First-principles data

| Formula | Space group | System | Method | Remark | Result | observed |
|---|---|---|---|---|---|---|
| Ni-Ti compound NiTi | P2<sub>1</sub>/m | +1% [100] uniaxial strain | PET-OMAD-S (machine-learned potential) | without LO-TO splitting | maximum zone-center phonon frequency (no LO-TO splitting) 258 1/cm | - |
| Al5As3Se3 | Pmm2 | - | SevenNet-l3i5 (machine-learned potential) | - | Voigt–Reuss–Hill shear modulus 21.82 GPa; aggregate Young's modulus Y (VRH) 56.02 GPa; VRH Poisson's ratio 0.283; polycrystalline longitudinal elastic wave velocity v<sub>l</sub> 4.457 km s⁻¹; transverse elastic wave velocity in the polycrystal 2.450 km s⁻¹; θ<sub>D</sub> from elastic constants 278.9 K | - |
| Ru-Pt-Ni compound Ru<sub>3</sub>Pt<sub>2</sub>Ni | P4/mmm | -0.75% (100) biaxial strain | r2SCAN | - | computed bandgap energy 0.00 eV | - |
| Na2SrSbF | P4/mmm | - | PBEsol | without LO-TO splitting | maximum zone-center phonon frequency (no LO-TO splitting) 220 1/cm | - |
| titanium aluminum nitride (Ti<sub>2</sub>AlN) | P6<sub>3</sub>/mmc | - | HSEsol | - | computed bandgap energy 0.00 eV | band gap 0 eV (MAX phase, a metal, no gap) |
| Cd3SbClI2 | Pm | - | HSE06 | without LO-TO splitting | maximum zone-center phonon frequency (no LO-TO splitting) 196 1/cm | - |
| Ta-Rh-Ru compound TaRhRu<sub>2</sub> | I-4m2 | fixed TaRhCu<sub>2</sub> cell | r2SCAN | - | bulk resistivity × MFP, basal plane 6.337 10⁻¹⁶ Ω m²; (ρλ)_c 7.093 10⁻¹⁶ Ω m² | - |
| In6P3As2Sb | Pmm2 | - | HSE06 | - | computed E<sub>g</sub> (direct) 0.562 eV | - |
| niobium titanium germanide (NbTiGe<sub>2</sub>) | P2/m | - | r2SCAN | - | mass density 7.237 g/cc; avg. NN distance r<sub>NN</sub> 2.615 Å; lattice parameter a 3.011 Å; cell parameter along the b axis 3.768 Å; cell parameter along the c axis 5.977 Å; β (conventional cell) 104.5 deg | - |
| Sc-Ir-Ag compound Sc<sub>3</sub>Ir<sub>2</sub>Ag | P4/mmm | - | r2SCAN | - | formation energy from the elements -0.88 eV/atom | - |
| La-Y-Cd compound LaY<sub>2</sub>Cd | P4/mmm | - | r2SCAN | - | mass density 5.751 g/cc; avg. NN distance r<sub>NN</sub> 3.342 Å; lattice parameter a 3.675 Å; cell parameter along the c axis 9.174 Å; avg. NN distance at the Cd site (12 neighbors) 3.379 Å | - |
| Ba<sub>2</sub>CN<sub>2</sub>BrI | Cm | P = 1.5 GPa | PBEsol | - | average volume per atom 26.2 Å³/atom | - |
| PbZn3S4 | P-43m | - | TM | - | average volume per atom 22.7 Å³/atom | - |
| Cd-Ir-Sn compound CdIr<sub>2</sub>Sn<sub>2</sub> | P-3m1 | +2% (0001) biaxial strain | r2SCAN | - | strain along the (0001) plane normal -1.796 % | - |
| BAl<sub>3</sub>P<sub>3</sub>As | P3m1 | - | r2SCAN | - | lowest optical-branch frequency at the BZ center (negative for an imaginary mode) 74.62 1/cm | - |
| NbSi | Pnma | - | r2SCAN | without LO-TO splitting | maximum zone-center phonon frequency (no LO-TO splitting) 442 1/cm | - |
| Cd<sub>2</sub>MgHg<sub>2</sub>ZnS<sub>6</sub> | Cm | (001)-plane biaxial strain: -3%, cell clamped out of plane | PBEsol | - | computed bandgap energy 0.90 eV | - |
| kesterite-type MgCu<sub>2</sub>SnSe<sub>4</sub> | - | applied [110]–[001] shear of +4.5% | r2SCAN | - | avg. NN distance r<sub>NN</sub> 2.454 Å; shortest Cu nearest-neighbour distance 2.408 Å; longest Cu bond length in the first coordination shell 2.438 Å | - |
| magnesium lead selenide (MgPbSe<sub>2</sub>) | P-3m1 | - | WC | - | computed E<sub>g</sub> (direct) 0.743 eV | - |
| RhPt2NiAl4 | Cmmm | - | r2SCAN | - | formation energy from the elements -0.94 eV/atom | - |
| Sc-Pd compound ScPd<sub>2</sub> | Fddd | - | LDA | - | formation energy from the elements -0.85 eV/atom | - |
| Sb2Ga2Al3As7 | R3m | - | r2SCAN | - | mass density 4.543 g/cc; avg. NN distance r<sub>NN</sub> 2.494 Å; lattice parameter a 4.021 Å; cell parameter along the c axis 77.41 Å; avg. NN distance at the Sb site (4 neighbors) 2.863 Å | - |
| BaSrCl4 | P4/nmm | 2 + 2 superlattice | PBEsol | - | average high-frequency dielectric constant 3.037; directionally averaged lattice thermal conductivity κ<sub>L</sub> at 300 K 1.925 W/mK; phonon thermal conductivity perpendicular to the c-axis at 300 K 2.036 W/mK; c-axis lattice thermal conductivity at 300 K 1.701 W/mK; lattice thermal conductivity (κ<sub>xx</sub> + κ<sub>yy</sub> + κ<sub>zz</sub>)/3 at 300 K with one isotope per element 1.939 W/mK; directionally averaged long-wavelength refractive index 1.743 | - |
| Sn2SiGe3 | P3m1 | - | HSE06 | - | density of electronic states g(E) within roughly 0.2 eV on either side of the Fermi level 0.018 states/eV per atom; Voigt–Reuss–Hill shear modulus 42.84 GPa; aggregate Young's modulus Y (VRH) 104.6 GPa; elastic stiffness c11 123.0 GPa; elastic stiffness c12 33.69 GPa; elastic stiffness c13 27.81 GPa | - |
| Cu<sub>2</sub>SiO<sub>3</sub> | Cmc2<sub>1</sub> | -1.6% (100) biaxial strain | PBEsol+D3 | - | computed bandgap energy 1.25 eV | - |
| Al<sub>2</sub>In<sub>3</sub>NAs<sub>4</sub> | Cm | - | PBEsol | - | formation energy from the elements -0.24 eV/atom | - |
| Hf<sub>4</sub>InGeN<sub>2</sub> | P-6m2 | - | r2SCAN | - | formation energy from the elements -1.16 eV/atom | - |
| Nb-Pd-Zn compound NbPd<sub>5</sub>Zn | P4/mmm | - | SG4 | - | average volume per atom 15.3 Å³/atom | - |
| ZnCdAl2Cl8 | P1 | - | HSE06+D3(BJ) | without LO-TO splitting | maximum zone-center phonon frequency (no LO-TO splitting) 550 1/cm | - |
| yttrium nitride (Y<sub>4</sub>N<sub>3</sub>) | I4/mmm | - | r2SCAN | - | lattice parameter a 4.917 Å; cell parameter along the c axis 9.833 Å; mass density 5.556 g/cc; avg. NN distance r<sub>NN</sub> 2.412 Å | - |
| Cs<sub>2</sub>HfBr<sub>5</sub>I | I4mm | +2% [110] uniaxial strain | r2SCANh | - | computed bandgap energy 3.73 eV | - |
| titanium selenide (TiSe<sub>2</sub>) | P2<sub>1</sub>/m | - | HISS | - | average volume per atom 23.6 Å³/atom | TiSe2 (P-3m1): volume 21.60 Å³/atom (diffraction) |